[PET-MAD-S 1.6+D3(BJ) (machine-learned potential)] CsCu₃O₂ [P3̄m1, #164]: atomic volume = 20.0 Å^3/atom; vs measured: volume 21.65 Å³/atom (diffraction)
[SOGGA] wurtzite CdO, +2% uniaxial strain parallel to [11̄00]: E_strained − E_unstrained = 0.838 meV atom⁻¹, uniaxial stress σ (positive in tension) = 0.757 GPa
[PET-OMat-S (machine-learned potential)] Fe₆IrRh₂Au₃ [C2/m, #12]: ΔHf = 0.05 eV per atom
[HSE06] post-perovskite CaRuO₃ (remark: doubtful: a missing or small moment may come from starting with too little spin, or none): calculated E_gap = 0.00 eV; vs measured: CaRuO3 (Pnma): band gap 0 eV (a metal, no gap)
[DD-RSH-CAM] SrAgPO₄ [Cmcm, #63]: calculated E_gap = 5.93 eV
[r2SCAN] Si₃GeSn₂ [I4̄m2, #119], +2% (001) biaxial strain: E_strained − E_unstrained = 7.285 meV atom⁻¹, average in-plane stress (tensile positive) = 2.310 GPa
[r2SCAN] ordered InAl₀.₅Ga₀.₅S₃ [P1, #1]: softest optical mode frequency at q = 0 (negative if unstable) = 55.73 cm-1, average high-frequency dielectric constant = 5.298, zero-frequency electronic refractive index (directional average) = 2.302
[r2SCAN] In₂Ga₃BN₆ [Pmm2, #25]: softest optical mode frequency at q = 0 (negative if unstable) = -306.4 cm-1
[SOGGA] Pt₈Sn [I4/mmm, #139]: atomic volume = 15.3 Å^3/atom
[PBEsol] corundum V₂O₃ [R3̄c, #167], ε_biax = -3% in the (101̄0) plane, all other strains zero: mean nearest-neighbour distance = 1.899 Å, shortest O–X distance (X in the first shell) = 1.899 Å, largest O–ligand distance in the first coordination shell = 1.985 Å
[HSE06] MgCdS2 [R3m]: calculated smallest direct gap = 2.967 eV
[HSE06] Mg₅OTe₄ [I4̄m2, #119]: calculated E_gap = 3.11 eV